DFT results

tetragonal F$_5$KNaNbO (P4/nmm) / r2SCAN / atomic volume 16.4 Å3/atom; vs measured: F5KNaNbO (Pna21): volume = 15.75 Å³/atom (153 K, diffraction)
orthorhombic Mo$_3$Nb$_{12}$Ta (Amm2) / PET-OMAD-S (machine-learned potential) / atomic volume 17.1 Å3/atom
HfTi2GeO8 (Immm) / MACE-MPA-0 (machine-learned potential) / atomic volume 11.0 Å3/atom
monoclinic GeS$_3$Sc$_5$Se$_2$ (C2/m) / HSE12s / atomic volume 20.6 Å3/atom
tetragonal CuNNa$_2$ (P4/mmm) / PBEsol / atomic volume 20.9 Å3/atom
orthorhombic Pt$_3$VZn$_5$ (Imm2) / r2SCAN+rVV10 / atomic volume 14.0 Å3/atom
monoclinic Ba$_2$HfO$_{14}$Sn$_4$Zr (C2) / HSE06 / atomic volume 16.3 Å3/atom
tetragonal Bi$_3$InNi$_2$ (P4$_2$/mcm) / HSE06 / atomic volume 22.7 Å3/atom